With PBEsol, we obtain for Ge2NbSi4W2 (space group Fmm2, #42) (ε_[010] = -0.75%, uniaxial) an atomic volume of 14.1 Å^3/atom.
With PBEsol, we obtain for Pt8Ti (space group I4/mmm, #139) (ε_[001] = +0.5%, uniaxial) an atomic volume of 14.9 Å^3/atom. As measured, unstrained Pt8Ti (I4/mmm) has a volume of 14.96 Å³/atom (diffraction).
With PBEsol, we obtain for FeIr3Nb2 (space group Cmmm, #65) an atomic volume of 14.4 Å^3/atom.
Calculations on SnTe3 (space group P4/nmm, #129) (starting from the P4/nmm structure) with rVV10 yield an atomic volume of 33.7 Å^3/atom.